First-principles data

Q: What does GGA-PBEsol give for Ba2HfZrO6 (Fm-3m, No. 225) (-2% equibiaxial strain in (001)) (remark: without LO-TO splitting)?
A: The ω_max(Γ) is 860 cm⁻¹.

Task: estimate the r²SCAN result for V2Rh3 (Immm, No. 71) (under 16 GPa pressure) (remark: without LO-TO splitting).
Answer: ω_max(Γ) 294 cm⁻¹

Task: estimate the r2SCAN+rVV10 result for Ti3S4Te2 (P-3m1, No. 164) (remark: without LO-TO splitting).
Answer: ω_max(Γ) 375 cm⁻¹

Task: estimate the PET-OMat-S (machine-learned potential) result for CuHg2AlSe4 (I-42m, No. 121) (remark: without LO-TO splitting).
Answer: ω_max(Γ) 319 cm⁻¹

Q: What does HSE give for Ta2IrAl3 (P63/mmc, No. 194) (remark: without LO-TO splitting)?
A: The ω_max(Γ) is 543 cm⁻¹.

Task: estimate the r²SCAN result for Al (P6/mmm, No. 191) (remark: without LO-TO splitting).
Answer: ω_max(Γ) 339 cm⁻¹

Task: estimate the MACE-MPA-0 (machine-learned potential) result for LaSc2NS2 (P-3m1, No. 164) (remark: without LO-TO splitting).
Answer: ω_max(Γ) 372 cm⁻¹

Q: What does PET-OMAD-S (machine-learned potential) give for TaNb2AlB8 (P6/mmm, No. 191) (remark: without LO-TO splitting)?
A: The ω_max(Γ) is 852 cm⁻¹.

Task: estimate the r²SCAN result for Sb2O2Se (I4/mmm, No. 139) (remark: without LO-TO splitting).
Answer: ω_max(Γ) 420 cm⁻¹

Q: What does DFT-LDA give for tetragonal CHN (under 1.5 GPa pressure) (remark: without LO-TO splitting)?
A: The ω_max(Γ) is 2837 cm⁻¹.

Q: What does r2SCAN+D3(BJ) give for BSeF (Amm2, No. 38) (in the BSF lattice) (remark: without LO-TO splitting)?
A: The ω_max(Γ) is 1361 cm⁻¹.

Task: estimate the r2SCAN+D3(BJ) result for AlS (P63/mmc, No. 194) (under 6 GPa pressure) (remark: without LO-TO splitting).
Answer: ω_max(Γ) 539 cm⁻¹

Q: What does r²SCAN give for Mg3Ti2 (R-3m, No. 166) (in the Mg3Hf2 lattice) (remark: without LO-TO splitting)?
A: The ω_max(Γ) is 281 cm⁻¹.

Q: What does r²SCAN give for CdScSbTe (R3m, No. 160) (remark: without LO-TO splitting)?
A: The ω_max(Γ) is 228 cm⁻¹.

Task: estimate the r2SCAN+D3(BJ) result for SO2 (Pmc21) (remark: without LO-TO splitting).
Answer: ω_max(Γ) 1248 cm⁻¹
Measurements on SO2 (Aea2) find a highest zone-centre phonon of 1322 cm⁻¹ (infrared absorption).

Q: What does r²SCAN give for Al4PAs3 (Pmm2, No. 25) (-4.5% strain applied along the [001] axis) (remark: without LO-TO splitting)?
A: The ω_max(Γ) is 428 cm⁻¹.

Task: estimate the Stillinger-Weber (force field) result for Zn5STe4 (R3m, No. 160) (remark: without LO-TO splitting).
Answer: ω_max(Γ) 399 cm⁻¹

Task: estimate the GGA-PBEsol result for Nb2Cr3Co (R-3m) (remark: without LO-TO splitting).
Answer: ω_max(Γ) 368 cm⁻¹

Q: What does GGA-PBEsol give for Cu3Au2Sn (C2/m, No. 12) (-1% equibiaxial strain in (010)) (remark: without LO-TO splitting)?
A: The ω_max(Γ) is 195 cm⁻¹.

Q: What does PET-OMat-S (machine-learned potential) give for epsilon1-Cu3Ge (Pmmn, No. 59) (-1.5% equibiaxial strain in (001)) (remark: without LO-TO splitting)?
A: The ω_max(Γ) is 250 cm⁻¹.

Q: What does GGA-PBEsol give for Cu3In2ScO6 (C2/m, No. 12) (remark: without LO-TO splitting)?
A: The ω_max(Γ) is 665 cm⁻¹.

Q: What does PET-MAD-S 1.6 (machine-learned potential) give for ScZrN (P-6m2) (-1.5% biaxial strain in the (11-20) plane) (remark: without LO-TO splitting)?
A: The ω_max(Γ) is 560 cm⁻¹.

Q: What does PET-OMat-S (machine-learned potential) give for RuAl7 (P4/mmm, No. 123) (remark: without LO-TO splitting)?
A: The ω_max(Γ) is 350 cm⁻¹.

Task: estimate the PET-MAD-S 1.6 (machine-learned potential) result for PdGa2 (I4/mcm, No. 140) (remark: without LO-TO splitting).
Answer: ω_max(Γ) 254 cm⁻¹

Q: What does PET-MAD-S 1.6 (machine-learned potential) give for Nb4SnC2P (P-6m2, No. 187) (remark: without LO-TO splitting)?
A: The ω_max(Γ) is 548 cm⁻¹.

Q: What does GGA-PBEsol give for ZrNbW2N2 (Amm2, No. 38) (remark: without LO-TO splitting)?
A: The ω_max(Γ) is 736 cm⁻¹.

Q: What does HSE give for NiAl3 (C2/m, No. 12) (+1% strain applied along the [100] axis) (remark: doubtful: it relaxed to a cell whose proportions differ from the given one's by over 8%; without LO-TO splitting)?
A: The ω_max(Γ) is 408 cm⁻¹.

Task: estimate the PET-OMAD-S (machine-learned potential) result for SrAgIn (Imm2, No. 44) (-2.25% equibiaxial strain in (001)) (remark: without LO-TO splitting).
Answer: ω_max(Γ) 143 cm⁻¹

Q: What does HISS give for AuZn2Ga (P4/mmm, No. 123) (remark: without LO-TO splitting)?
A: The ω_max(Γ) is 206 cm⁻¹.

Task: estimate the GGA-PBEsol result for Cu2HgBrCl2I (P1, No. 1) (+1.6% equibiaxial strain in (001)) (remark: without LO-TO splitting).
Answer: ω_max(Γ) 247 cm⁻¹

Q: What does N12 give for In4As3Sb (R3m) (-1% biaxial strain in the (0001) plane) (remark: without LO-TO splitting)?
A: The ω_max(Γ) is 216 cm⁻¹.

Q: What does EAM (force field) give for L10 NiFe (sheared by +2.4% between the [001] and [100] axes) (remark: without LO-TO splitting)?
A: The ω_max(Γ) is 300 cm⁻¹.